First-principles data

We ran PET-OMAD-S (machine-learned potential) on ScCu2Al (Fm-3m) (on the lattice of ScCu2Ga) and found that its bulk modulus is 113 GPa.

When fluorite-type SrCl2 (Fm-3m) (+1% biaxial strain in the (001) plane) is calculated with GW (G0W0 from LDA), the computed smallest direct gap is 7.971 eV. In the lab, unstrained SrCl2 (Fm-3m) shows a band gap of 7.5 eV (Cl K and L2).

When α-magnesium hydride is calculated with B3LYP, the computed smallest direct gap is 6.475 eV.

When rock-salt rubidium iodide is calculated with DFT-LDA, the shear modulus (Hill average) is 6.43 GPa, the Young's modulus (Hill average) is 16.80 GPa, the elastic constant C11 is 37.65 GPa, the elastic constant C12 is 2.85 GPa and the elastic constant C44 is 2.80 GPa. Experiment gives it a shear modulus of 5.02 GPa (rock salt, 300 K, Hill average of measured single-crystal constants, ultrasonic pulse), a Young's modulus of 13.04 GPa (NaCl structure, polycrystal, 298 K, Voigt-Reuss-Hill average of single-crystal constants, from single-crystal elastic constants), a C11 of 25.73 GPa (NaCl type, single crystal, 298 K), a C12 of 3.82 GPa (cubic, single crystal, 300 K) and a C44 of 2.9 GPa (rock-salt, single crystal, 300 K).

When YAlN2 (P3m1) is calculated with PBEsol+SOC, the mean electron mass is 0.25 electron masses.

We ran DFT (PBEsol) on CaMg2As2 (P-3m1, trigonal) (at 1 GPa) (remark: without LO-TO splitting) and found that its top optical phonon is 284 cm⁻¹.

We ran PBE+D3(BJ) on rock-salt barium telluride (Fm-3m, cubic) (+1.5% uniaxial strain along [001], other dimensions held) and found that its computed smallest direct gap is 1.903 eV.

We ran PBE+D4 on rock-salt calcium sulfide (-2% uniaxial strain along [001]) (remark: doubtful) and found that its mean electron mass is 0.42 electron masses.

We ran DFT (PBEsol) on TiN (titanium nitride) (-1% uniaxial strain along [111]) and found that its resistivity at 300 K is 13.9 μΩ cm. In the lab, unstrained TiN (face-centred cubic, Fm-3m) shows a resistivity of 21.7 μΩ cm.

We ran PET-OMAD-S (machine-learned potential) on NaYO2 (sodium yttrium oxide) (R-3m, rhombohedral) and found that its volume is 13.7 Å³ per atom. In the lab, NaYO2 (C2/c) shows a volume of 13.62 Å³/atom (diffraction).

We ran LAK on HfIr3 (Pm-3m, cubic) and found that its computed band gap is 0.00 eV.

We ran DFT-LDA on Ru2GeSi (P4/mmm, tetragonal) and found that its density of states within about 0.2 eV of the Fermi level is 0.149 states/eV per atom.

We ran PBE+D3 on GaAs (gallium arsenide) (at 2 GPa) and found that its computed band gap is 0.54 eV. Experimentally, GaAs (cubic, F-43m) at ambient pressure has a band gap of 1.42 eV (direct).

When V (Im-3m) (+1% uniaxial strain along [001]) is calculated with DFT (PBEsol), the resistivity from phonons at 300 K (in the basal plane) is 24.01 μΩ cm, the resistivity from phonons at 300 K (along c) is 24.33 μΩ cm and the electrons' mean free path at 300 K is 1.604 nm. In experiments on unstrained V (Im-3m), the resistivity is 19.9 μΩ cm (295 K, residual resistivity subtracted). In experiments on unstrained V (bcc, Im-3m), the resistivity is 20.1 μΩ cm (300 K, recommended, pure, corrected for thermal expansion).

We ran PET-OMAD-S (machine-learned potential) on CSi7 (P-4m2, tetragonal) and found that its shear modulus (Hill average) is 59.12 GPa, its Young's modulus (Hill average) is 149.3 GPa, its elastic constant C11 is 189.2 GPa, its elastic constant C12 is 51.18 GPa, its elastic constant C13 is 72.39 GPa and its elastic constant C33 is 174.5 GPa.

When GaBPSb (P3m1) (+1% biaxial strain in the (0001) plane) is calculated with DFT (PBEsol) (remark: without LO-TO splitting), the top optical phonon is 662 cm⁻¹.